First-principles data

Boltzmann equation in r²SCAN predicts that CsKLiBiO3 (space group P2_1/m) (temperature: 300) has a directionally averaged lattice thermal conductivity κL at 300 K from the r2SCAN phonon BTE of 1.11 W/(m K), a lattice thermal conductivity along the least conductive direction at 300 K (BTE, r2SCAN) of 0.83 W/(m K), a ratio of κL in the most conductive direction to that in the least conductive at 300 K (Boltzmann transport, r²SCAN) of 1.73, a r2SCAN Boltzmann-equation mean phonon linewidth relative to frequency at 300 K of 4.80 % and an off-diagonal share of the lattice thermal conductivity at 300 K from r2SCAN Boltzmann transport of 15.00 %.
Boltzmann equation in r²SCAN gives BaSnGeSbAs (space group P42) (temperature: 300) a directionally averaged lattice thermal conductivity κL at 300 K from the r2SCAN phonon BTE of 0.45 W/(m K), a lattice thermal conductivity along the least conductive direction at 300 K (BTE, r2SCAN) of 0.43 W/(m K), a ratio of κL in the most conductive direction to that in the least conductive at 300 K (Boltzmann transport, r²SCAN) of 1.09, a r2SCAN Boltzmann-equation mean phonon linewidth relative to frequency at 300 K of 3.02 % and an off-diagonal share of the lattice thermal conductivity at 300 K from r2SCAN Boltzmann transport of 28.54 %.
Boltzmann equation in r²SCAN gives ordered ZnSe0.25S0.75 (space group I-42m) (temperature: 300) a directionally averaged lattice thermal conductivity κL at 300 K from the r2SCAN phonon BTE of 22.68 W/(m K), a smallest principal value of the lattice thermal conductivity tensor at 300 K calculated with the r²SCAN functional of 22.2 W/(m K), a ratio of κL in the most conductive direction to that in the least conductive at 300 K (Boltzmann transport, r²SCAN) of 1.07, a r2SCAN Boltzmann-equation mean phonon linewidth relative to frequency at 300 K of 1.50 % and an off-diagonal share of the lattice thermal conductivity at 300 K from r2SCAN Boltzmann transport of 1.00 %.
Boltzmann equation in r²SCAN gives AlN (space group Fm-3m) (temperature: 300, grain: 20) a directionally averaged lattice thermal conductivity κL at 300 K from the r2SCAN phonon BTE of 75.30 W/(m K), a lattice thermal conductivity along the least conductive direction at 300 K (BTE, r2SCAN) of 75.30 W/(m K), a ratio of κL in the most conductive direction to that in the least conductive at 300 K (Boltzmann transport, r²SCAN) of 1.00, a r2SCAN Boltzmann-equation mean phonon linewidth relative to frequency at 300 K of 0.81 %, an off-diagonal share of the lattice thermal conductivity at 300 K from r2SCAN Boltzmann transport of 0.81 % and a r2SCAN orientationally averaged lattice thermal conductivity κ_lat for 20 nm grains at 300 K of 22.6 W/(m K). In experiments on AlN (P63mc), the thermal conductivity is 2.5 W/(cm K) (single crystal, 300 K, grown by sublimation).
Boltzmann equation in r²SCAN+rVV10 gives CdAsP (space group Pna21) (temperature: 300) a directionally averaged lattice thermal conductivity κL at 300 K from the r2SCAN phonon BTE of 5.90 W/(m K), a lattice thermal conductivity along the least conductive direction at 300 K (BTE, r2SCAN) of 5.28 W/(m K), a ratio of κL in the most conductive direction to that in the least conductive at 300 K (Boltzmann transport, r²SCAN) of 1.19, a r2SCAN Boltzmann-equation mean phonon linewidth relative to frequency at 300 K of 1.23 % and an off-diagonal share of the lattice thermal conductivity at 300 K from r2SCAN Boltzmann transport of 0.99 %.
Boltzmann equation in r²SCAN gives ordered Mg0.25Cd0.25Zn0.5Sb (space group P2_1) (temperature: 300) a directionally averaged lattice thermal conductivity κL at 300 K from the r2SCAN phonon BTE of 1.67 W/(m K), a lattice thermal conductivity along the least conductive direction at 300 K (BTE, r2SCAN) of 1.57 W/(m K), a ratio of κL in the most conductive direction to that in the least conductive at 300 K (Boltzmann transport, r²SCAN) of 1.12, a r2SCAN Boltzmann-equation mean phonon linewidth relative to frequency at 300 K of 3.34 % and an off-diagonal share of the lattice thermal conductivity at 300 K from r2SCAN Boltzmann transport of 7.41 %.
Boltzmann equation in r²SCAN+rVV10 gives BaSrSi (space group F-43m) (temperature: 300) a directionally averaged lattice thermal conductivity κL at 300 K from the r2SCAN phonon BTE of 4.01 W/(m K), a lattice thermal conductivity along the least conductive direction at 300 K (BTE, r2SCAN) of 4.01 W/(m K), a ratio of κL in the most conductive direction to that in the least conductive at 300 K (Boltzmann transport, r²SCAN) of 1.00, a mode-averaged phonon linewidth normalized by frequency at 300 K in r2SCAN with van der Waals corrections of 2.8 % and an off-diagonal share of the lattice thermal conductivity at 300 K from r2SCAN Boltzmann transport of 2.77 %.
Boltzmann equation in r²SCAN+rVV10 predicts that Cs3TaTe4 (space group Pnma) (temperature: 300) has a directionally averaged lattice thermal conductivity κL at 300 K from the r2SCAN phonon BTE of 0.16 W/(m K), a lattice thermal conductivity along the least conductive direction at 300 K (BTE, r2SCAN) of 0.15 W/(m K), a ratio of κL in the most conductive direction to that in the least conductive at 300 K (Boltzmann transport, r²SCAN) of 1.19, a mode-averaged phonon linewidth normalized by frequency at 300 K in r2SCAN with van der Waals corrections of 7.1 % and a relative coherence contribution to the lattice thermal conductivity at 300 K (dispersion-corrected r2SCAN) of 62 %.
Boltzmann equation in r²SCAN predicts that RuP4 (space group P41212) (temperature: 300) has a directionally averaged lattice thermal conductivity κL at 300 K from the r2SCAN phonon BTE of 15.81 W/(m K), a lattice thermal conductivity along the least conductive direction at 300 K (BTE, r2SCAN) of 15.14 W/(m K), a ratio of κL in the most conductive direction to that in the least conductive at 300 K (Boltzmann transport, r²SCAN) of 1.07, a r2SCAN Boltzmann-equation mean phonon linewidth relative to frequency at 300 K of 0.45 % and an off-diagonal share of the lattice thermal conductivity at 300 K from r2SCAN Boltzmann transport of 1.41 %.
Boltzmann equation in r²SCAN+D4 gives 2H-WTe2 (temperature: 300) a directionally averaged lattice thermal conductivity κL at 300 K from the r2SCAN phonon BTE of 16.44 W/(m K), a lattice thermal conductivity along the least conductive direction at 300 K (BTE, r2SCAN) of 1.50 W/(m K), a ratio of κL in the most conductive direction to that in the least conductive at 300 K (Boltzmann transport, r²SCAN) of 15.96, a r2SCAN Boltzmann-equation mean phonon linewidth relative to frequency at 300 K of 0.36 % and an off-diagonal share of the lattice thermal conductivity at 300 K from r2SCAN Boltzmann transport of 0.14 %.
Boltzmann equation in r²SCAN gives stannite Cu2ZnSiTe4 (temperature: 300) a directionally averaged lattice thermal conductivity κL at 300 K from the r2SCAN phonon BTE of 8.41 W/(m K), a lattice thermal conductivity along the least conductive direction at 300 K (BTE, r2SCAN) of 7.22 W/(m K), a ratio of κL in the most conductive direction to that in the least conductive at 300 K (Boltzmann transport, r²SCAN) of 1.25, a r2SCAN Boltzmann-equation mean phonon linewidth relative to frequency at 300 K of 1.02 % and an off-diagonal share of the lattice thermal conductivity at 300 K from r2SCAN Boltzmann transport of 1.16 %.
Boltzmann equation in r²SCAN+rVV10 gives CaCd2Sb2 (space group P-3m1) (temperature: 300) a directionally averaged lattice thermal conductivity κL at 300 K from the r2SCAN phonon BTE of 2.20 W/(m K), a lattice thermal conductivity along the least conductive direction at 300 K (BTE, r2SCAN) of 1.80 W/(m K), a ratio of κL in the most conductive direction to that in the least conductive at 300 K (Boltzmann transport, r²SCAN) of 1.33, a r2SCAN Boltzmann-equation mean phonon linewidth relative to frequency at 300 K of 3.64 % and an off-diagonal share of the lattice thermal conductivity at 300 K from r2SCAN Boltzmann transport of 6.12 %. Measurements on CaCd2Sb2 (P-3m1) find a thermal conductivity of 1.06 W/(m K) (295 K, less the electrons' part, measured total less a negligible Wiedemann-Franz part).
Boltzmann equation in r²SCAN predicts that Mg2ZnO3 (space group Immm) (temperature: 300) has a directionally averaged lattice thermal conductivity κL at 300 K from the r2SCAN phonon BTE of 17.30 W/(m K), a smallest principal value of the lattice thermal conductivity tensor at 300 K calculated with the r²SCAN functional of 15.4 W/(m K), a ratio of κL in the most conductive direction to that in the least conductive at 300 K (Boltzmann transport, r²SCAN) of 1.31, a r2SCAN Boltzmann-equation mean phonon linewidth relative to frequency at 300 K of 1.91 % and an off-diagonal share of the lattice thermal conductivity at 300 K from r2SCAN Boltzmann transport of 3.07 %.
Boltzmann equation in r²SCAN predicts that Ba2Mg3F10 (space group C2/m) (temperature: 300) has a directionally averaged lattice thermal conductivity κL at 300 K from the r2SCAN phonon BTE of 1.72 W/(m K), a lattice thermal conductivity along the least conductive direction at 300 K (BTE, r2SCAN) of 1.42 W/(m K), a ratio of κL in the most conductive direction to that in the least conductive at 300 K (Boltzmann transport, r²SCAN) of 1.34, a mean phonon Γ/ω (r2SCAN, 300 K) of 4.2 % and an off-diagonal share of the lattice thermal conductivity at 300 K from r2SCAN Boltzmann transport of 39.00 %.
Boltzmann equation in r²SCAN predicts that In3Al5O12 (space group Ia-3d) (temperature: 300) has a directionally averaged lattice thermal conductivity κL at 300 K from the r2SCAN phonon BTE of 3.38 W/(m K), a lattice thermal conductivity along the least conductive direction at 300 K (BTE, r2SCAN) of 3.38 W/(m K), a ratio of κL in the most conductive direction to that in the least conductive at 300 K (Boltzmann transport, r²SCAN) of 1.00, a mean phonon Γ/ω (r2SCAN, 300 K) of 3.1 % and a relative coherence contribution to the lattice thermal conductivity at 300 K (r2SCAN) of 42 %.
Boltzmann equation in r²SCAN gives ZnGa2GeN4 (space group I-42m) (temperature: 300) a directionally averaged lattice thermal conductivity κL at 300 K from the r2SCAN phonon BTE of 88.64 W/(m K), a smallest principal value of the lattice thermal conductivity tensor at 300 K calculated with the r²SCAN functional of 87.0 W/(m K), a ratio of κL in the most conductive direction to that in the least conductive at 300 K (Boltzmann transport, r²SCAN) of 1.06, a r2SCAN Boltzmann-equation mean phonon linewidth relative to frequency at 300 K of 0.39 % and an off-diagonal share of the lattice thermal conductivity at 300 K from r2SCAN Boltzmann transport of 0.20 %.